Computed values

PtNiGeSi [Pmn21] by DFT (PBE) → atomic volume 14.6 A^3/atom
BaSrHgAs2 [P3m1], ε_[1-100] = +4.5%, uniaxial by DFT (PBEsol) → atomic volume 30.1 A^3/atom
PdNi3Ge2Si2 [Pm], +2.4% biaxial strain in the (100) plane by PET-OMat-S (machine-learned potential) → atomic volume 13.9 A^3/atom
PdAgSn8 [C222] by DFT (PBE) → atomic volume 25.6 A^3/atom
Au3Ge [Fm-3m], under 15 GPa by DFT (PBEsol) → atomic volume 16.1 A^3/atom
Na6ZnGe2 [C2/m] by optB88-vdW → atomic volume 25.0 A^3/atom
ScGaN2 [C2/m], +1% biaxial strain in the (001) plane by DFT (PBE) → atomic volume 10.8 A^3/atom
Si [Ia-3], +2% biaxial strain in the (001) plane by DFT-LDA → atomic volume 18.4 A^3/atom; vs experimental value: unstrained Si (Ia-3): volume = 18.26 Å³/atom (diffraction)
Co2Al3 [R-3m] by EAM (force field) (remark: doubtful: it relaxed to a cell whose proportions differ from the given one's by over 8%) → atomic volume 14.2 A^3/atom
Ba2YCu3O8 [P4/mmm], (001) biaxial strain, ε = +1% by PET-OMat-S (machine-learned potential) → atomic volume 12.9 A^3/atom
Mg2AsCl [R3m], ε_[0001] = +0.75%, uniaxial by DFT (PBE) → atomic volume 27.5 A^3/atom
Cd2SeTe [Pmn21] by PBEsol+D3 → atomic volume 30.3 A^3/atom
GeIn2Sb2Te7 [P3m1] by DFT-LDA → atomic volume 29.0 A^3/atom
PdNi [R-3m], (0001) biaxial strain, ε = -2% by DFT (PBEsol) → atomic volume 12.4 A^3/atom
Sr2TiRuO6 [P4/mmm] by PET-OMat-S (machine-learned potential) → atomic volume 12.3 A^3/atom
CdZn4S3Se2 [R3m] by PET-MAD-S 1.6 (machine-learned potential) → atomic volume 22.0 A^3/atom
Ba2SnTiO6 [Fm-3m], +2% biaxial strain in the (001) plane by rigid-ion Morse (force field) → atomic volume 13.7 A^3/atom
HfSSe [C2/m] by optB88-vdW → atomic volume 23.8 A^3/atom
NbSi2C3 [P3m1] by SevenNet-0 (machine-learned potential) → atomic volume 11.6 A^3/atom
CuGeO2 [P4/nmm] by DFT-LDA → atomic volume 13.5 A^3/atom
La2AgCuSi2 [P-6m2], +0.8% uniaxial strain along [0001] by PBE+D3 → atomic volume 22.3 A^3/atom
SiGe [Pmm2] by r2SCAN meta-GGA → atomic volume 21.4 A^3/atom
ScPb2NbO6 [Pmm2] by DFT (PBE) → atomic volume 14.5 A^3/atom
CdHgZnSe3 [Imm2] by Stillinger-Weber (force field) → atomic volume 26.1 A^3/atom
hcp palladium [P63/mmc] by r2SCAN meta-GGA → atomic volume 15.0 A^3/atom; vs experimental value: Pd (Fm-3m): volume = 14.75 Å³/atom (diffraction)
Sc2AgTiN4 [P-6m2], (0001) biaxial strain, ε = -1.5% by DFT (PBEsol) → atomic volume 12.5 A^3/atom
wurtzite cadmium telluride [P63mc] by PET-OMAD-S (machine-learned potential) → atomic volume 34.3 A^3/atom; vs experimental value: CdTe (F-43m): volume = 34.01 Å³/atom (diffraction)
L21 Ni2ZnGe, under 3 GPa by r2SCAN meta-GGA → atomic volume 11.6 A^3/atom
Fe3Co [P4/mmm] by PET-OMat-S (machine-learned potential) → atomic volume 11.5 A^3/atom
Sc3AlN4 [C2/m] by DFT (PBE) → atomic volume 10.8 A^3/atom
PbZnSeTe [P3m1] by WC → atomic volume 33.6 A^3/atom
Ge3Si [P-6m2] by GFN1-xTB (tight binding) → atomic volume 23.7 A^3/atom